Computed values

compound	space group	case	measured	theory	remark	result
SnPb3STeSe2	Pmm2	[100] axis strained uniaxially by -1%	-	PBEsol	-	atomic volume 28.7 Å³/atom
Ge2C3	C2/m	-	-	evGW0@r2SCAN	-	calculated smallest direct gap 1.432 eV
ZrGa2Ge	P4/mmm	-	-	PET-MAD-S 1.6 (machine-learned potential)	doubtful: it relaxed to a cell whose proportions differ from the given one's by over 8%	K0 90 GPa
NbNi2	Cmcm	-	-	r2SCAN	-	lowest optical phonon frequency at Γ (imaginary shown as negative) 68.16 cm^-1
Cu2CdIn2Se3S2	Cm	-	-	PET-OMAD-S (machine-learned potential)	-	E_f -0.46 eV atom⁻¹
lanthanum orthotantalate (LaTaO4)	P2/c	-	LaTaO4 (Cmc21): volume 13.72 Å³/atom (diffraction)	SOGGA	-	atomic volume 13.5 Å³/atom
P2S	P21/m	-	P4S2 (phase not stated): formation enthalpy -104 kJ/mol (298 K)	r2SCAN+D3(BJ)	-	E_f -0.09 eV atom⁻¹
VRh	P2/m	+2% equibiaxial strain in (001)	-	r2SCAN	-	N(E) within ~0.2 eV of EF 0.733 states/eV per atom; strain energy 14.08 meV per atom; mean in-plane normal stress in the tension-positive convention 7.851 GPa
Gd3YIr6Ga2	R3m	-	-	PBEsol	-	N(E) within ~0.4 eV of EF 0.639 states/eV per atom; spin polarization near the Fermi level -1.11 %; Γ-point frequency of the computational cell's topmost phonon branch 277.4 cm^-1; highest spin moment of any atom 6.982 μ_B; energy of mixing ΔE_mix (reference states: Y2Ir3Ga and Gd2Ir3Ga, both in space group R-3m) 0.482 meV per atom
Nb2Ru3Co	R-3m	on the lattice of Nb2Fe3Co	-	PBEsol	-	lowest optical phonon frequency at Γ (imaginary shown as negative) -150.2 cm^-1
MnAl4	Im-3m	in the unit cell of MnGa4	-	r2SCAN	-	mean nearest-neighbour distance 2.413 angstrom; ⟨d⟩ from the Al site to its 2 NNs 2.413 angstrom
Ga2Al2As3Sb	C2	-2% equibiaxial strain in (001)	-	HSE06	-	unit-cell parameter a 12.70 angstrom; unit-cell edge length b 5.686 angstrom; unit-cell parameter c 5.870 angstrom; mass density 4.715 g/cm³; mean nearest-neighbour distance 2.461 angstrom; minimum first-shell coordination distance d_min of Sb 2.588 angstrom
CrSi2	P4/mmm	-	CrSi2 (P6222): formation enthalpy -23.1 kcal/mol (298 K)	PET-OMat-S (machine-learned potential)	not the ground state	E_f -0.14 eV atom⁻¹
A15 V3Sn	-	-1.5% [110] uniaxial strain, lateral dimensions fixed	-	PBEsol	-	lowest optical phonon frequency at Γ (imaginary shown as negative) 92.53 cm^-1
Ti2Rh2SbAs	P-4m2	-	-	HSE06	-	elastic tensor component C13 133.8 GPa; elastic tensor component C33 243.4 GPa; elastic tensor component C44 74.96 GPa; Poisson's ratio (Voigt–Reuss–Hill average) 0.328; polycrystalline P-wave velocity 5.739 km/s; speed of sound (shear waves, polycrystal) 2.906 km/s
SrAgSCl	P4/nmm	-	-	PET-OMAD-S (machine-learned potential)	without LO-TO splitting	maximum zone-center phonon frequency (no LO-TO splitting) 268 cm^-1